At the r2SCAN meta-GGA level, GaCo$_3$Sc$_2$ [#194] (remark: doubtful: the cells may be in different spin or electronic states, so their differences needn't come from the stated change) shows a volume of 13.8 Å³ per atom.
At the r2SCAN meta-GGA level, V$_4$TiTa$_3$Si$_4$ [#107] shows a volume of 14.5 Å³ per atom.
According to r2SCAN meta-GGA, AlCu$_2$Pt [#216] has a volume of 13.1 Å³ per atom.
According to SevenNet-l3i5 (machine-learned potential), Ca2BiF [P21/c] has a volume of 27.6 Å³ per atom.
According to Stillinger-Weber (force field), ordered Zn$_{0.5}$Hg$_{0.5}$S$_{0.25}$Te$_{0.75}$ [#8] has a volume of 28.7 Å³ per atom.
At the HSE06 hybrid DFT level, PdCs$_2$Te$_2$ [#55] shows a volume of 38.6 Å³ per atom.
At the MACE-MPA-0 (machine-learned potential) level, Al2Ge2O7 [C2/c] shows a volume of 11.9 Å³ per atom. In experiments on it, the volume is 11.39 Å³/atom (diffraction).
According to rVV10, Nb$_5$Se$_2$ [#139] has a volume of 19.6 Å³ per atom.
At the DFT (PBEsol) level, CsIrS2 [P63/mmc] shows a volume of 21.5 Å³ per atom.
At the rev-vdW-DF2 level, In2TeSe [P63mc] shows a volume of 33.2 Å³ per atom.
According to PET-OMAD-S (machine-learned potential), Ag6BiPSe8 [F-43m] has a volume of 25.8 Å³ per atom.
According to rev-vdW-DF2, GeTe [#19] has a volume of 30.2 Å³ per atom. Experimentally, GeTe (Fm-3m) has a volume of 26.81 Å³/atom (diffraction).
At the WC level, InGa3As2P2 [Pmm2] shows a volume of 22.9 Å³ per atom.
According to PET-OMAD-S (machine-learned potential), InAg$_3$Mg$_2$ [#164] has a volume of 18.1 Å³ per atom.
According to r2SCAN meta-GGA, ordered Ta$_{0.6}$Nb$_{0.4}$C [#71] has a volume of 11.2 Å³ per atom.
At the SCAN level, PbSrO$_2$ [#123] shows a volume of 17.4 Å³ per atom.
At the revTPSS level, cubic Mg$_2$Ge shows a volume of 21.7 Å³ per atom.
At the DFT (PBEsol) level, NiB [#141] shows a volume of 7.9 Å³ per atom. In experiments on NiB (Cmcm), the volume is 8.02 Å³/atom (diffraction).
According to DFT (PBEsol), RhIrTa [#194] has a volume of 15.0 Å³ per atom.
At the r2SCAN meta-GGA level, V2In [I4/mmm] shows a volume of 15.9 Å³ per atom.
According to rVV10, ordered Ta$_{0.5}$Nb$_{0.5}$SnS$_2$Se$_2$ [#2] has a volume of 24.4 Å³ per atom.
At the MACE-MPA-0 (machine-learned potential) level, PdPtNi$_2$GeTi [#99] shows a volume of 14.2 Å³ per atom.
According to MACE-MPA-0 (machine-learned potential), Ir$_5$Co$_3$Rh [#44] has a volume of 13.4 Å³ per atom.
According to DFT-LDA, Sb2Se2S [C2/m] has a volume of 24.7 Å³ per atom.
According to PET-OMAD-S (machine-learned potential), AlAg$_2$BS$_4$ [#5] has a volume of 18.1 Å³ per atom.
According to DFT (PBEsol), ordered Mg$_{0.25}$Cd$_{0.125}$Hg$_{0.125}$Zn$_{0.5}$Te [#38] has a volume of 30.6 Å³ per atom.
According to SevenNet-l3i5 (machine-learned potential), Ru$_7$MnTa$_4$Hf$_4$ [#215] has a volume of 16.4 Å³ per atom.
According to DFT (PBEsol), K2MoCl4Br2 [C2/m] has a volume of 27.4 Å³ per atom.
At the EAM (force field) level, NiPd$_2$CoFe$_4$ [#123] shows a volume of 12.5 Å³ per atom.
At the optB88-vdW level, ordered Hf$_{0.5}$Zr$_{0.5}$Si$_{0.5}$Ge$_{0.5}$O$_4$ [#119] shows a volume of 11.6 Å³ per atom.
According to AM05, HgLi$_4$Hf [#12] has a volume of 17.8 Å³ per atom.
According to DFT (PBEsol), AgPt$_4$ [#12] has a volume of 15.3 Å³ per atom.